Compound, Space group, System, Functional, Remark, Computed bandgap energy [eV], measured
Cd3 Hg1 S2 Se2, #25, -, DFT-HSE06, -, 1.2, -
CaS2, I4/mcm, -, DFT-PBEsol, -, 0.9, -
magnesium nitride, #167, -1% uniaxial strain along [0001], DFT-HSE06, -, 2.3, unstrained Mg3N2 (Ia-3): band gap = 2.8 eV
C6 Ca2 Mg1 N6 O6, #148, -, DFT-HSE06, -, 5.8, -
copper gallium diselenide, #84, -, DD-PBE0, -, 3.0, CuGaSe2 (I-42d): band gap = 1.68 eV (bulk)
C2 Ga1 Ge1 V4, #187, -, r²SCAN+SOC, -, 0.0, -
Mo1 Ti1, #35, -, DFT (LDA), -, 0.0, -
ordered In₀.₂₅Al₀.₇₅As, #121, on the lattice of InAl3P4, DFT-PBEsol, -, 1.2, -
ordered Ge₀.₁₂₅Si₀.₈₇₅, #8, -, optB88-vdW, -, 0.7, -
ordered Pd₅Zn₀.₅Hg₀.₅, #12, -, GAM, -, 0.0, -
Cd5 S1 Se3 Te1, #160, -, DFT-HSE06, -, 0.8, -
La1 N1 Sc2, #166, on the lattice of YSc2N, DFT-HSE06, -, 0.0, -
3R-molybdenum disulfide, -, +2% uniaxial strain along [1-100], PBE0, -, 2.1, -
Cl1 O2 Rb1, #63, +3.6% shear strain between [001] and [100], PBE0, -, 5.0, -
1T-platinum diselenide, -, -, HSE12, doubtful, 0.3, "PtSe2 (1T, P-3m1): band gap = 0.62 eV (film, bilayer, scanning tunneling spectroscopy)"
Ca2 O6 Pb1 Zr1, #146, -, WC, -, 2.5, -
Ge1 Si3 W1 Zr3, #6, on the lattice of WTi3Si3Ge, HISS, -, 0.0, -
ordered CdS₀.₅Se₀.₅, #122, -, DFT-HSE06, -, 1.8, -
S1 Te1 Ti1, #187, -, HSE06+D3(BJ), -, 0.0, -
PbSe, P63/mmc, -, HSE12, -, 0.2, "PbSe (NaCl type, Fm-3m): band gap = 0.26 eV (at L)"
Zr2GeC, R-3m, -, HSEsol, -, 0.0, -
Cs1 I4 In2 Tl1, #10, -0.5% uniaxial strain along [010], SCAN0, -, 3.5, -
ordered Hf₀.₅Zr₀.₅Mn₂, #216, -1% uniaxial strain along [110], AM05, -, 0.0, -
Pd1 Rb2 S2, #71, +1% uniaxial strain along [100], WC, -, 1.0, -
half-Heusler TiCoAs, #216, -, DD-r²SCANH, -, 1.7, -
Ag1 Cd1, #141, -, HSE12s, -, 0.0, "Ag1 Cd1 (Pm-3m): band gap = 0 eV (metallic, no gap)"
BaAu3Si, R3m, -, BEEF-vdW, -, 0.0, -
Ba1 Bi4 Cs4 Sr3, #121, -, DFT-HSE06, -, 1.2, -
Br5 Fr1 K4, #71, +2.4% uniaxial strain along [010], HSEsol, -, 5.1, -
Ba2 Ca1 S3, #71, on the lattice of Ba2SrS3, DFT-HSE06, -, 3.2, -
BaIn2Sb, P4mm, -, DFT-r2SCAN, -, 0.0, -
Ge1 Nb1 Si1 Ti1, #25, -, DFT (LDA), -, 0.0, -